Simulation summary

At the r2SCAN+rVV10 level, Al5 Au1 Po8 (P-42m) shows a heat of formation of -0.21 eV atom⁻¹.

According to DFT-r2SCAN, mercury (P4_132) has a calculated density of 11.76 g/cc, an energy relative to competing phases of 7 meV atom⁻¹ and an E_coh per atom of 0.46 eV atom⁻¹. Measurements on Hg (rhombohedral, R-3m) find a density of 14.382 g/cm³. Measurements on Hg (solid, R-3m) find a cohesive energy of 0.65 eV per atom (heat of sublimation to atoms).

At the PBE force theorem level, LiBaMn3N3 (P4/nmm) (transition: Néel) shows a force-theorem Weiss temperature of -3302 K.

At the DFT-r2SCAN level, Mg1 O2 V1 (R-3m) shows a heat of formation of -2.60 eV atom⁻¹.

At the DFT-HSE06 level, LuSn2NbO6 (R3m) shows a computed band gap of 3.48 eV.

At the DFT-r2SCAN level, Ca1 Ni3 P6 (P2/m) shows a volume of 15.6 Å³ per atom.

At the DFT-r2SCAN level, O2 Ti2 Zr1 (Cmmm) shows a modulus of elasticity in shear of 121 GPa and an elastic modulus of 300 GPa.

At the DFT-r2SCAN level, Cl2 Pd3 S4 (C2/m) shows a calculated density of 4.40 g/cc, an energy relative to competing phases of 30 meV atom⁻¹ and an E_coh per atom of 3.39 eV atom⁻¹.

According to DFT-r2SCAN, Cu1 Li1 O8 Re2 (F-43m) has a net magnetic moment μ of 0.00 Bohr magnetons per atom.

According to r2SCAN+rVV10, bismuth monobromide (C2/m) has a volume of 34.8 Å³ per atom.

According to DFT-PBE, Rh1 Zn1 (Pm-3m) has an incompressibility of 174 GPa.

According to the Hubbard-I limit (on PBEsol, with multiplets scaled to measurement), Si2 Sm4 Tl3 (Cmmm) has an energy of the unoccupied 4f level above the Fermi level of 0.80 eV and a valency of the lanthanide ion within Hubbard-I of 3.

At the DFT-HSE06 level, BeVAsO6 (P1) shows a computed smallest valence-to-conduction band separation at the same k-point of 4.20 eV.

According to DFT-r2SCAN, C2 Ta2 V1 (R-3m) has a calculated density of 12.22 g/cc, an energy relative to competing phases of 66 meV atom⁻¹, an E_coh per atom of 7.79 eV atom⁻¹ and a density of states at the Fermi level of 0.32 per eV per atom.

According to r2SCAN+rVV10, La2Mg9Sb8 (C2) has a calculated density of 4.34 g/cc, an energy relative to competing phases of 14 meV atom⁻¹ and an E_coh per atom of 3.18 eV atom⁻¹.

At the r2SCAN+rVV10 level, Au1 La1 Sn1 (F-43m) shows an incompressibility of 79 GPa.

At the DFT-r2SCAN level, C1 Hg4 Sc3 (Immm) shows a volume of 19.8 Å³ per atom.

According to r2SCAN+rVV10, Br12 Cs4 Ge3 (R-3m) has a calculated density of 4.43 g/cc, an energy relative to competing phases of -8 meV atom⁻¹ and an E_coh per atom of 3.02 eV atom⁻¹.

According to DFT-r2SCAN, KSnO2F (P4/mmm) has a volume of 13.8 Å³ per atom.

According to r2SCAN+U fit to orders, Monte Carlo, calcite-type vanadium borate (R-3c) has a Curie temperature from energy mapping of 57 K. In experiments on VBO3 (R-3c), the Curie temperature is 32.5 K (calcite type).

According to r2SCAN+U, Ba2NiRhO6 (R-3m) has a calculated density of 6.59 g/cc and an energy relative to competing phases of 19 meV atom⁻¹.

According to r2SCAN+D4, AsHCl2 (P212121) has a calculated density of 2.77 g/cc and an energy relative to competing phases of 53 meV atom⁻¹.

At the DFT-r2SCAN level, B1 Ge3 V2 Zr3 (P6_3/mcm) shows a computed band gap of 0.00 eV.

According to r2SCAN+rVV10, C1 Cl1 Ta1 (Pmmn) has a net magnetic moment μ of 0.00 Bohr magnetons per atom.